We ran TPSS on pentalithium aluminate [P2/m, No. 10] and found that its calculated energy band gap is 5.05 eV.
We ran r²SCAN on Cs₂NaAlCl₆ [Fm3̄m, No. 225] and found that its calculated energy band gap is 4.85 eV.
We ran MACE-MPA-0 (machine-learned potential) on BaZnTe₂O₇ [Ama2, No. 40] (-3% biaxial strain parallel to (001)) and found that its lowest Γ-point phonon frequency excluding acoustic modes (imaginary reported as negative) is 22.91 cm^-1.
When Ti₂TaMo₂ [R3̄m, No. 166] is calculated with EAM (force field), the cell volume per atom is 16.9 Å^3/atom.
We ran LDA on Bi4Sb2Se3 [P-3m1] and found that its calculated direct gap Eg,dir is 0.482 eV.
When ordered Ni₂Ge₀.₅Si₀.₅ [P4mm, No. 99] is calculated with r²SCAN, the heat of formation is -0.35 eV atom⁻¹.
We ran GGA-PBEsol on Sr₆SiO₈ [Fm3̄m, No. 225] and found that its conduction-band effective mass is 0.42 m_0.
We ran DD-RSH-CAM on KNaO [P4/nmm, No. 129] and found that its calculated direct gap Eg,dir is 5.472 eV.
When LaCoNiAs2 [I-4m2] is calculated with LDA, the magnetic moment per atom is 0.08 μB per atom.
When SrPtWO₆ [P312, No. 149] is calculated with PET-OMat-S (machine-learned potential), the lowest Γ-point phonon frequency excluding acoustic modes (imaginary reported as negative) is 110.8 cm^-1.
Experiment gives unstrained ZnO (P63mc) a band gap of 3.28 eV (powder, 300 K, photoluminescence). When rock-salt ZnO [Fm-3m] (-1.5% uniaxial strain along [111], other dimensions held) is calculated with vdW-DF-cx, the calculated direct gap Eg,dir is 2.311 eV.
We ran r²SCAN on TiGaB [P6̄m2, No. 187] and found that its bulk modulus B is 165 GPa.
We ran r²SCAN on Al₅P₂As₂Sb [R3m, No. 160] and found that its cell volume per atom is 23.1 Å^3/atom.
When Ga₂AlB₃N₂P₄ [Cm, No. 8] is calculated with GGA-PBEsol, the lowest Γ-point phonon frequency excluding acoustic modes (imaginary reported as negative) is 78.04 cm^-1.
We ran rVV10 on In3GaSe4 [R3m] (+3% biaxial strain in the (0001) plane) and found that its ΔE vs. the undeformed cell is 11.29 meV per atom and its mean biaxial stress (tension positive) is 1.961 GPa.
When CsRb₃H₄Po₄ [Imm2, No. 44] is calculated with HSE06 (remark: doubtful), the calculated energy band gap is 0.49 eV.
When K2NiF4-type rubidium tetrafluorozincate [I4/mmm, No. 139] is calculated with WC, the cell volume per atom is 16.6 Å^3/atom.
When CsKCd₂SPo₂ [Cm, No. 8] is calculated with GGA-PBEsol, the lowest Γ-point phonon frequency excluding acoustic modes (imaginary reported as negative) is 36.61 cm^-1.
We ran PET-OMAD-S (machine-learned potential) on GaSb [Fm-3m] and found that its cell volume per atom is 23.1 Å^3/atom.
We ran GGA-PBEsol on Ba2TiPdO6 [Fm-3m] and found that its calculated direct gap Eg,dir is 0.608 eV.
When NOClF₄ [I4cm, No. 108] (at a pressure of 3 GPa) is calculated with rVV10, the lowest Γ-point phonon frequency excluding acoustic modes (imaginary reported as negative) is 62.48 cm^-1.
We ran GGA-PBEsol on MgAg₂HfTe₄ [I4̄2m, No. 121] and found that its heat of formation is -0.37 eV atom⁻¹.
We ran MACE-MPA-0 (machine-learned potential) on Ca₂LaTaO₆ [R3̄, No. 148] (at a pressure of 10 GPa) and found that its cell volume per atom is 13.8 Å^3/atom.
We ran r²SCAN+D3(BJ) on InSbS₄ [P2/m, No. 10] (-1% uniaxial strain parallel to [010]) and found that its cell volume per atom is 22.8 Å^3/atom.
We ran AM05 on ordered Zn₀.₂₅Hg₀.₇₅Se [Amm2, No. 38] (remark: without LO-TO splitting) and found that its highest optical phonon frequency at Γ is 191 cm^-1.
When Cs₂NaTaTe₂Se₂ [C2, No. 5] is calculated with MN12-SX, the calculated energy band gap is 2.32 eV.
We ran SOGGA on Ba₄Si₃O₁₀ [I4/mmm, No. 139] (remark: doubtful) and found that its direction-averaged hole mass mh (harmonic mean) is 1.344 m_0.
We ran r²SCAN on MgHfN₂ [R3̄m, No. 166] (-1.5% uniaxial strain parallel to [0001]) and found that its length of lattice vector a is 3.179 Å, its lattice parameter c is 15.08 Å, its calculated density is 8.714 g/cc, its average nearest-neighbor distance is 2.207 Å, its minimum first-shell distance around Hf is 2.190 Å and its maximum distance from Hf to its first-shell neighbors is 2.190 Å.
We ran GGA-PBEsol on ZrAlC₂ [P4/mmm, No. 123] and found that its heat of formation is -0.01 eV atom⁻¹.
We ran r²SCAN on BaCuIn [P6̄m2, No. 187] and found that its cell volume per atom is 30.0 Å^3/atom.
We ran optB86b-vdW on OsIr7 [Fm-3m] and found that its average DOS within approximately ±0.2 eV of the Fermi level is 0.903 states/eV per atom.
When Be₂TeO [Cm, No. 8] is calculated with r²SCAN, the polycrystalline transverse sound velocity is 2.723 km s⁻¹ and the θD from elastic constants is 353.0 K.